DFT results

crystal, symmetry, experimental value, method, calculated band-gap energy [eV]
SrGeF6, R-3, -, HSE06, 8.52
Ti3Sn12OsO32, No. 69, -, r²SCANh, 1.77
Hg3ZnSe4, No. 121, -, HSE06, 0.39
beta-NaFeO2-type magnesium tin nitride, -, "MgSnN2 (alloy, Fm-3m): band gap 2.3 eV", HSE06, 2.30